| formula | symmetry | case | theory | remark | calculated electronic band gap [eV] | experimental value |
|---|---|---|---|---|---|---|
| KCuCdS2 | Cmme | - | DFT-LDA | - | 1.95 | - |
| Nb2V3Fe | R-3m | -3% biaxial strain parallel to (0001) | HSE06 hybrid DFT | - | 0.00 | - |
| Y2ZnNi3 | R-3m | - | PBEsol+DMFT | - | 0.00 | - |
| PtAg3 | P4/mmm | - | BEEF-vdW | - | 0.00 | - |
| NaAgAl2S4 | I-4 | - | HSE06 hybrid DFT | - | 3.57 | - |
| La2AuZnSi2 | P-6m2 | - | AM05+U+SOC | - | 0.00 | - |
| rhombohedral S | - | - | r²SCAN+D3(BJ) | - | 2.15 | S (Fddd): band gap 2.65 eV (direct) |
| HfZrS3Te | Cm | +0.75% biaxial strain parallel to (100) | vdW-DF-C09 | doubtful: the gap is so narrow that the bands may be crossed or inverted | 0.04 | - |
| Zr4RuRh | P4/mmm | - | vdW-DF3-opt2 | - | 0.00 | - |
| YZn2Ge | P4/mmm | +2.4% equibiaxial strain in (001), other strain components zero | WC | - | 0.00 | - |
| Co3PdN | Pm-3m | - | BEEF-vdW | - | 0.00 | - |
| C38-type MnAlGe | - | -1% biaxial strain parallel to (110) | HSE12 | - | 0.00 | unstrained MnAlGe (P4/nmm): band gap 0 eV (metallic, no gap) |
| SrPdGe3 | I4mm | pressure: 5 GPa | HSE06 hybrid DFT | - | 0.00 | SrPdGe3 (BaNiSn3 type, I4mm) at ambient pressure: band gap 0 eV (a metal, no gap) |
| ordered Zr0.5Hf0.5Se2 | C2/m | - | HISS | - | 1.36 | - |
| Ni5SbTe2 | I4/mmm | at 4 GPa | LDA (VWN) | - | 0.00 | - |
| CsKH2S2 | Pm | +1% biaxial strain parallel to (100) | DFT (PBEsol) | - | 2.90 | - |